When CdMgSSe in P3m1 (-1.5% equibiaxial strain in (0001), other strain components zero) is calculated with LDA, the theoretical band gap is 1.37 eV.

When LaPtNiSn in R3m is calculated with LDA, the theoretical band gap is 0.00 eV.

We ran LDA on Hf3C2N in I4/mmm and found that its theoretical band gap is 0.00 eV.

We ran optB88-vdW on Co2GeNi2Si in P4mm (in the Pd2Ni2GeSi lattice) and found that its theoretical band gap is 0.00 eV.

When Cs2Hg3Pb2S8 in P-1 is calculated with HSE06, the theoretical band gap is 2.00 eV.

When Na2Li2SnO4 in C2/m (+1.5% uniaxial strain along [100]) is calculated with CAM-B3LYP, the theoretical band gap is 6.82 eV.

When CuBC4N4 in P-43m (-1.2% biaxial strain in the (111) plane) is calculated with HISS, the theoretical band gap is 5.47 eV.

We ran r2SCAN50 on HfPbSe3 in P-1 and found that its theoretical band gap is 3.11 eV.

We ran vdW-DF-cx on BCaCu2Zn2 in P4/mmm (in the CaRu2Zn2B lattice) and found that its theoretical band gap is 0.00 eV.

When LuTaC2 in R-3m is calculated with HSE12, the theoretical band gap is 0.00 eV.

We ran HSE06+D3(BJ) on 4H-tin disulfide in P6_3mc (under 6 GPa) and found that its theoretical band gap is 1.65 eV. When SnS2 (4-layer polytype, P63mc) at ambient pressure is measured, the band gap is 2.22 eV (optical absorption).

When MoWAu8 in Cmmm is calculated with PBEsol, the theoretical band gap is 0.00 eV.

When F6NaRhSr in P312 is calculated with HISS, the theoretical band gap is 6.06 eV.

When AsLi2PZn2 in Cm is calculated with HSE06, the theoretical band gap is 1.69 eV.

We ran HSE06 on Ga2LaSc in Cmmm and found that its theoretical band gap is 0.00 eV.

When Na3Sr3AsSb2 in P-62m (at 3 GPa) is calculated with r2SCAN, the theoretical band gap is 1.51 eV.

We ran r2SCAN on CuGaHf in P-6m2 and found that its theoretical band gap is 0.00 eV.

We ran ωB97X on GeO6Pt2 in C2/m and found that its theoretical band gap is 8.41 eV.

We ran rVV10 on S2Te4Ti3 in P1 and found that its theoretical band gap is 0.00 eV.

When Ag4Sb2Sr in R-3m (under uniaxial strain of +2% in the [11-20] direction) is calculated with SCAN+rVV10, the theoretical band gap is 0.00 eV.

We ran DD-RSH-CAM on 3C-aluminum nitride (under uniaxial strain of +3% in the [001] direction) and found that its theoretical band gap is 5.32 eV. Experimentally, unstrained AlN (zincblende, F-43m) has a band gap of 5.34 eV.

When Au2BaCa in P4/mmm is calculated with r2SCAN, the theoretical band gap is 0.00 eV.

We ran HSE06 on BeO2Zn in I-42d and found that its theoretical band gap is 4.57 eV.

We ran LDA on InN2Sc in P4/nmm (biaxially strained by -1.5% in the (001) plane) and found that its theoretical band gap is 0.31 eV.

We ran AM05 on Mn3Si in Pm-3m (on the lattice of Mn3Ge) and found that its theoretical band gap is 0.00 eV. Experimentally, unstrained Mn3Si (Fm-3m) has a band gap of 0 eV (metallic, no gap).

We ran DD-RSH-CAM on GeO6TeZn in P312 and found that its theoretical band gap is 5.71 eV.

When Al2Be2N3P3Si2 in P1 is calculated with DD-r2SCANH, the theoretical band gap is 1.91 eV.

We ran r2SCAN on NaH2I in Pmmn and found that its theoretical band gap is 4.72 eV.

When BaC4Mg3N8 in R-3m is calculated with N12-SX, the theoretical band gap is 4.53 eV.

When Cs2F6Pb in P-3m1 (under 1.5 GPa) is calculated with r2SCAN, the theoretical band gap is 4.52 eV.

We ran HSE06 on BaO2 (barium peroxide) in Pa-3 and found that its theoretical band gap is 4.41 eV.

We ran LAK on AsAu in I4/mmm and found that its theoretical band gap is 0.00 eV.